Computed values

We ran DFT-PBEsol on rhombohedral MgB<sub>2</sub>GeO<sub>6</sub> [#148] and found that its directionally averaged hole effective mass (harmonic mean) is 1.407 m_0, its VRH shear modulus G is 100.3 GPa, its polycrystalline Young's modulus (Hill) is 249.3 GPa, its elastic stiffness c11 is 392.5 GPa and its elastic stiffness c12 is 110.4 GPa.

When Ba2MgZnAs4 [I-4m2] is calculated with DFT-r2SCAN, the ΔE<sub>f</sub> is -0.92 eV atom⁻¹.

We ran PBEsol+DMFT on MnP-type MoAs (biaxial ε<sub>∥</sub> = -2%, (001) plane) and found that its highest long-lived on-site d-electron moment in the paramagnetic (PM) phase is 0.134 μB, its largest instantaneous d-electron local moment is 1.760 μB and its quasiparticle mass enhancement 1/Z is 1.139.

When tetragonal HfGeO<sub>4</sub> [#119] is calculated with DFT-HSE06, the computed E<sub>g</sub> is 4.80 eV.

When Cu3Au-type Pt<sub>3</sub>Ti (uniaxial [001] strain of -0.5%) is calculated with DFT-HSE06, the volume per atom is 14.9 A^3/atom. Experiment gives unstrained Pt3Ti (Pm-3m) a volume of 14.80 Å³/atom (diffraction).

When tetragonal WNbAgO<sub>6</sub> [#113] is calculated with MS2 (remark: doubtful), the directionally averaged hole effective mass (harmonic mean) is 4.670 m_0.

When Al4GeO4 [Cmc21] is calculated with DFT-PBEsol, the volume per atom is 15.6 A^3/atom.

We ran MVS on trigonal W<sub>3</sub>Nb<sub>2</sub>S<sub>2</sub>Se<sub>8</sub> [#156] and found that its density of states within about 0.4 eV of the Fermi energy is 0.442 states/eV per atom.

When monoclinic VCrO<sub>4</sub> [#12] (keeping the NiVO<sub>4</sub> lattice) is calculated with DFT-PBEsol, the net magnetic moment μ is 0.50 μB per atom.

When tetragonal CrAgLiO<sub>4</sub> [#82] is calculated with DFT-HSE06, the strong-absorption edge at α = 10 × 10⁴ cm⁻¹ is 3.466 eV, the power reflection coefficient at 589 nm is 11.41 %, the n at 589 nm is 2.020, the 589 nm extinction coefficient is 0.000, the n at 193 nm is 1.921 and the 193 nm extinction coefficient is 0.689.

When tetragonal Cd<sub>4</sub>CaSr<sub>5</sub> [#123] is calculated with DFT (LDA), the computed E<sub>g</sub> is 0.00 eV.

When CrAl [Fd-3m] (+3% biaxial strain in the (110) plane) is calculated with HISS, the net magnetic moment μ is 0.00 μB per atom.

When β-Li3N [P63/mmc] (+1.5% shear strain between [11-20] and [1-100]) is calculated with CHGNet 0.3.0+D3(BJ) (machine-learned potential), the strain energy is 0.268 meV atom⁻¹ and the shear stress is 0.429 GPa.

We ran PBEsol+D3(BJ) on BaIn2O4 [I4/mmm] and found that its elastic stiffness c13 is 86.04 GPa, its elastic stiffness c33 is 265.8 GPa, its elastic stiffness c44 is 33.17 GPa, its Poisson's ratio (Voigt–Reuss–Hill average) is 0.322, its v<sub>L</sub> (polycrystal) is 5.098 km s⁻¹ and its transverse elastic wave velocity in the polycrystal is 2.614 km s⁻¹.

We ran WC on orthorhombic InNi<sub>5</sub> [#65] (without spin polarization) and found that its density of states within about 0.4 eV of the Fermi energy is 1.647 states/eV per atom.

When triclinic Ni<sub>2</sub>Pt<sub>3</sub>Fe [#1] (P1 ordering) is calculated with SevenNet-l3i5 (machine-learned potential), the volume per atom is 13.7 A^3/atom.

When Hf2CrMn [Fm-3m] is calculated with DFT-PBEsol, the density of states within about 0.2 eV of the Fermi energy is 1.122 states/eV per atom, the mean Fermi velocity ⟨v<sub>F</sub>⟩ is 3.399 10⁵ m/s, the spin polarization P close to the Fermi level is -69.00 % and the maximum atom-resolved spin moment is 1.706 μB.

We ran M06-2X on wadsleyite (Mg<sub>2</sub>SiO<sub>4</sub>) (biaxial ε<sub>∥</sub> = +1.2%, (001) plane) and found that its computed E<sub>g</sub> is 9.79 eV. In the lab, unstrained Mg2SiO4 (forsterite, olivine, Pnma) shows a band gap of 8.8 eV (approximate).

When monoclinic RhIrMn<sub>3</sub>Se<sub>8</sub> [#8] (external pressure of 4 GPa) is calculated with CHGNet 0.3.0 (machine-learned potential) (remark: not the ground state), the volume per atom is 18.0 A^3/atom.

When wurtzite ZnTe (uniaxial [11-20] strain of +2%) is calculated with DFT-HSE06, the computed E<sub>g</sub> is 2.09 eV. In the lab, ZnTe (P63mc) shows a band gap of 2.3 eV (nanostructure, micro-photoluminescence of single nanowires at room temperature).

We ran DFT-HSE06 on rhombohedral Al<sub>4</sub>Pt<sub>2</sub>Cr [#166] and found that its net magnetic moment μ is 0.00 μB per atom.

We ran AM05 on orthorhombic CuV<sub>3</sub> [#65] and found that its volume per atom is 12.5 A^3/atom.

We ran DFT-HSE06 on trigonal In<sub>2</sub>Ag<sub>2</sub>MgSr [#164] (biaxial ε<sub>∥</sub> = +0.5%, (0001) plane) and found that its volume per atom is 25.4 A^3/atom.

We ran HSE06+D3 on trigonal Al<sub>4</sub>Ga<sub>4</sub>Te<sub>3</sub>SeS<sub>4</sub> [#156] (remark: doubtful) and found that its directionally averaged hole effective mass (harmonic mean) is 0.283 m_0.

When tetragonal BiLi<sub>3</sub>Se<sub>4</sub> [#121] is calculated with PET-OMat-S (machine-learned potential), the B<sub>0</sub> is 24 GPa.

We ran DFT (LDA) on Nb2TiMo [P4/mmm] and found that its volume per atom is 16.1 A^3/atom.

When monoclinic Sn<sub>4</sub>Hg<sub>2</sub>La<sub>3</sub> [#12] is calculated with DFT-PBEsol, the volume per atom is 28.2 A^3/atom.

When monoclinic Ga<sub>6</sub>Zn<sub>6</sub>Cr [#12] is calculated with DFT (LDA) (remark: doubtful: it includes the strain energy of another functional's geometry), the ΔE<sub>f</sub> is 0.08 eV atom⁻¹.

We ran SevenNet-l3i5 (machine-learned potential) on Sb2Al2NAs3 [P-4m2] and found that its lowest zone-center optical phonon frequency (negative if imaginary) is -27.78 cm⁻¹.

When orthorhombic NiPtFe<sub>4</sub> [#65] is calculated with WC, the net magnetic moment μ is 1.82 μB per atom.

When C4Cl4S3 [P-1] is calculated with DD-RSH-CAM, the computed direct gap E<sub>g</sub>,dir is 4.005 eV.

When monoclinic C<sub>2</sub>N<sub>4</sub>O<sub>4</sub>S<sub>3</sub> [#15] is calculated with r²SCAN+D3(BJ), the volume per atom is 14.9 A^3/atom. Experiment gives C2N4O4S3 (C2/c) a volume of 15.61 Å³/atom (293 K, diffraction).